1. fcc gold, (001)-plane biaxial strain: +1%: PET-OMat-S (machine-learned potential) volume 17.9 Å³ per atom [lab value: unstrained Au (Fm-3m): volume 16.96 Å³/atom (diffraction)]
2. trigonal Y₂InN₃ (P3̄m1), same cell size and shape as Sc₂InN₃: DFT-PBEsol computed band gap 0.97 eV
3. tetragonal ordered AlP₀.₅Sb₀.₅ (P4̄m2): DFT-HSE06 computed smallest direct gap 1.288 eV
4. tetragonal NbCu₂Ir (P4/mmm): DFT-r2SCAN resistivity times mean free path, ρλ (mean over directions) 7.339 10⁻¹⁶ Ω m², resistivity times mean free path, ρλ (in the basal plane) 5.927 10⁻¹⁶ Ω m², resistivity times mean free path, ρλ (along c) 14.02 10⁻¹⁶ Ω m², Poisson's ratio (Hill average) 0.393, longitudinal speed of sound in a polycrystal 4.713 km/s, transverse speed of sound in a polycrystal 1.979 km/s